First-principles data

Within HSE06@PBE, monoclinic Mo2S3Se5W2 (Pm, no. 6) ((001) biaxial strain, ε = -2.4%) is found to have a calculated band gap of 1.27 eV. trigonal AgAuI2 (P3m1, no. 156) was studied in PBE+D3(BJ), where its lattice constant a equals 4.370 Å, its lattice constant c equals 14.68 Å, its density equals 7.641 g/cm³ and its mean distance to the nearest neighbour equals 2.861 Å. monoclinic O2Zr (P21/c, no. 14) (+1.5% uniaxial deformation along [010], cell otherwise fixed) was studied in PBEsol (remark: doubtful), where its hole mass (harmonic mean over directions) equals 2.883 m_e. Within SevenNet-l3i5+D3(BJ) (machine-learned potential), SrAl6ZrO12 (C2) (-1% biaxial strain in the (100) plane) is found to have an energy relative to the unstrained cell of 1.542 meV/atom and a mean in-plane stress, positive in tension of -2.086 GPa. ScGaO3 (R32) was studied in PBE, where its static permittivity equals 20.1. Ga4AlN2Sb3 (R3m) was studied in PBEsol, where its volume equals 21.2 Å³ per atom. Within LDA, triclinic GeSi4Sn (P-1, no. 2) is found to have a calculated smallest direct gap of 0.826 eV. Within PBEsol, tetragonal BaSe6SrTi2 (P4/mmm, no. 123) (remark: doubtful: it includes the strain energy of another functional's geometry) is found to have an energy of formation of -1.37 eV per atom. cubic Br3CsSr (Pm-3m, no. 221) (using the CsCaBr3 cell parameters) was studied in CHGNet 0.3.0 (machine-learned potential), where its bulk modulus equals 32 GPa. Within Buckingham (force field), TiO2 (P3221) is found to have a volume of 21.4 Å³ per atom. In experiments on TiO2 (P42/mnm), the volume is 10.40 Å³/atom (diffraction). Within PET-OMat-S (machine-learned potential), trigonal Co8Nb2TaTi (P3m1, no. 156) (+1.5% uniaxial deformation along [0001], cell otherwise fixed) is found to have an energy relative to the unstrained cell of 2.840 meV/atom and a uniaxial stress, positive in tension of 4.676 GPa. rhombohedral BiLi3Te3 (R3c, no. 161) was studied in LDA (remark: doubtful: it includes the strain energy of another functional's geometry), where its energy of formation equals -0.66 eV per atom. B2 BrCs ((110) biaxial strain, ε = +1.2%) was studied in PET-OMAD-S (machine-learned potential), where its energy relative to the unstrained cell equals 0.948 meV/atom and its mean in-plane stress, positive in tension equals 0.324 GPa. Within PBE, hexagonal Cr2MoN3 (P-62c, no. 190) (remark: doubtful) is found to have a density of 7.479 g/cm³. Within PBE0@PBE, monoclinic NbO6Rb2Ta (Pm, no. 6) (using the K2TaNbO6 cell parameters) is found to have a calculated smallest direct gap of 4.702 eV. Within PBEsol, HfZrS4 (R-3m) is found to have a volume of 18.3 Å³ per atom. Within r2SCAN, Pb10S9Se (C2/m) (+4.5% uniaxial strain along [001]) (remark: doubtful: the cell's symmetry or starting geometry may have kept it from a lower structure) is found to have a mean distance to the nearest neighbour of 2.971 Å, a shortest distance from S to its first shell of neighbours of 2.959 Å and a longest distance from S to its first shell of neighbours of 3.055 Å. monoclinic O5TaV (P2/m, no. 10) ((001) biaxial strain, ε = +3%) was studied in PBEsol (remark: doubtful), where its mean electron mass equals 1.33 electron masses. Within PBE, tetragonal GePt2SiTi2 (P-4m2, no. 115) ((001) biaxial strain, ε = +1.6%) is found to have a hole mass (harmonic mean over directions) of 0.683 m_e, an energy relative to the unstrained cell of 4.993 meV/atom and a mean in-plane stress, positive in tension of 2.922 GPa. Within PBE, rhombohedral GaMnOsPt (R3m, no. 160) is found to have a lattice constant a of 4.322 Å, a lattice constant c of 10.62 Å, a density of 14.78 g/cm³, a mean distance to the nearest neighbour of 2.639 Å, a shortest distance from Os to its first shell of neighbours of 2.634 Å and a longest distance from Os to its first shell of neighbours of 2.672 Å. cubic CdCuSb (F-43m, no. 216) was studied in PET-OMat-S (machine-learned potential), where its volume equals 21.5 Å³ per atom. Within B3LYP, SnSi2Ge3 (P3m1) (-1% uniaxial strain along [0001]) is found to have a calculated band gap of 0.96 eV. Within PBE, beta-MoSi2 ((0001) biaxial strain, ε = +3%) (remark: doubtful: the gap is so narrow that the bands may be crossed or inverted) is found to have a calculated smallest direct gap of 0.340 eV. Within PBE, tetragonal Fe2NiRu (P4/mmm, no. 123) (remark: not the ground state; doubtful) is found to have a density of states within about 0.2 eV of the Fermi level of 1.496 states/eV per atom and a spin polarisation near the Fermi level of -28.18 %. cubic B6La (Pm-3m, no. 221) (using the YB6 cell parameters) was studied in r2SCAN, where its mean distance to the nearest neighbour equals 1.827 Å and its mean distance from the La site to its 24 nearest neighbours equals 3.005 Å. Within PBEsol, hexagonal B2Ni13Y3 (P6/mmm, no. 191) (at a pressure of 3 GPa) is found to have a net moment of 0.05 μB per atom. Experimentally, B2Ni13Y3 (phase not stated) at ambient pressure has a saturation moment per atom of 0.0139 μB (5 K, in 5 T, weak ferromagnetism). InGaGe (P63/mmc) (on the lattice of InAlGe) was studied in r²SCAN+D3(BJ) (remark: doubtful: it relaxed to a cell whose proportions differ from the given one's by over 8%), where its calculated band gap equals 0.00 eV. α-Ti ((0001) biaxial strain, ε = +0.8%) was studied in GFN1-xTB (tight binding) (remark: without LO-TO splitting), where its top optical phonon equals 306 cm⁻¹. triclinic C8SiSn (P1, no. 1) (P1 chemical order, 60% hetero-pairs) was studied in PBEsol, where its volume equals 8.2 Å³ per atom. Within PBEsol, Sn2Ge2SeTe3 (Cm) (+0.75% uniaxial strain along [001]) (remark: doubtful: the gap is so narrow that the bands may be crossed or inverted) is found to have a calculated smallest direct gap of 0.380 eV. Within PET-OMat-S+D3(BJ) (machine-learned potential), monoclinic BiSb3Te6 (C2/m, no. 12) is found to have a volume of 32.5 Å³ per atom. scheelite LaNbO4 (at a pressure of 9 GPa) was studied in PET-MAD-S 1.6 (machine-learned potential), where its volume equals 13.1 Å³ per atom. When LaNbO4 (C2/c) at ambient pressure is measured, the volume is 13.85 Å³/atom (diffraction).